| formula | symmetry | system | experiment | theory | computed band gap [eV] |
|---|---|---|---|---|---|
| Cu3Ir2Pt | P-6m2 | in the PtNi2Cu3 lattice | - | AM05 | 0.00 |
| NiCo4Sc5 | P4/mmm | uniaxial [100] strain of +2.4% | - | HISS | 0.00 |
| Ga3BiS2Te4 | R3m | - | - | HSE06+D3(BJ) | 0.00 |
| GaZnScO4 | Imma | - | - | BEEF-vdW | 2.59 |
| MnP-type NiSi | - | biaxial ε_∥ = +2%, (100) plane | unstrained NiSi (Pnma): band gap = 0 eV (a metal, no gap) | HSE06 | 0.00 |
| CsBrF2 | Pnnm | biaxial ε_∥ = +0.5%, (010) plane | - | GW (G₀W₀@HSE06) | 8.10 |
| SnHgCu2Se2Te2 | Fmm2 | uniaxial [010] strain of +0.5% | - | v2-sregTM | 0.00 |
| AlPOS3 | P1 | - | - | HSE06 | 4.26 |
| WCdCa2O6 | R3 | - | - | HSE06 | 4.64 |
| NiAs-type SnPt | - | (11-20) in-plane biaxial strain of +1.6%, no out-of-plane cell relaxation | unstrained SnPt (B8_1, P63/mmc): band gap = 0 eV (a metal, no gap) | mBEEF | 0.00 |
| Zn2SnCdTe4 | I-4 | - | - | evGW0@PBEsol | 0.91 |
| SnCuPTe | R3m | - | - | HSE12s | 0.00 |
| CdAgY4 | P4/mmm | in the Y4AgIn lattice | - | rSCAN | 0.00 |
| SnTl2HgI4 | C2/m | - | - | PBEsol | 1.15 |
| GaAuI4 | I-4 | in the AgGaI4 lattice | - | HSE06 | 2.92 |
| paramontroseite VO2 | - | biaxial ε_∥ = -1%, (001) plane | unstrained VO2 (phase not stated): band gap = 0.61 eV (semiconducting phase, from analysis of transport data, electrical measurements) | optPBE-vdW | 0.00 |